Q: What does DFT (PBEsol) give for ilmenite TiFeO₃ (No. 148) (+1% [0001] uniaxial strain)?
A: The volume is 10.2 Å³/atom.
In experiments on unstrained TiFeO3 (R-3), the volume is 10.53 Å³/atom (diffraction).

Task: estimate the EAM (force field) result for CoPt₂Fe (No. 123).
Answer: volume 12.9 Å³/atom

Task: estimate the DFT (PBE) result for Zn₂SnGeO₆ (No. 146) ((101̄0) biaxial strain, ε = -3%).
Answer: volume 10.4 Å³/atom

Task: estimate the SevenNet-l3i5 (machine-learned potential) result for ScGaN₂ (No. 115).
Answer: volume 13.3 Å³/atom

Task: estimate the PET-OMat-S (machine-learned potential) result for Te (No. 12) (remark: doubtful: it relaxed to a cell whose proportions differ from the given one's by over 8%).
Answer: volume 33.6 Å³/atom
In experiments on Te (P3121), the volume is 34.00 Å³/atom (diffraction).

Q: What does DFT (PBE) give for Pd (Fm-3m)?
A: The volume is 15.5 Å³/atom.
When it is measured, the volume is 14.71 Å³/atom (diffraction).

Task: estimate the DFT (PBEsol) result for Hf₃V₂N₅ (No. 166) ((0001) biaxial strain, ε = +2%).
Answer: volume 10.5 Å³/atom

Q: What does PET-OMAD-S (machine-learned potential) give for Ti₃V₂N₅ (No. 166) (+3% [0001] uniaxial strain)?
A: The volume is 9.0 Å³/atom.

Q: What does DFT (PBE) give for GeSn2 (P-3m1)?
A: The volume is 32.1 Å³/atom.

Q: What does DFT (PBE) give for NdCr₂SiC (No. 63)?
A: The volume is 14.8 Å³/atom.

Q: What does MACE-MPA-0 (machine-learned potential) give for CoFePt₂Ni₄ (No. 47) ((001) biaxial strain, ε = +1.6%)?
A: The volume is 12.6 Å³/atom.

Task: estimate the MACE-MPA-0 (machine-learned potential) result for HfSnS₄ (No. 65) (pressure: 3 GPa).
Answer: volume 22.1 Å³/atom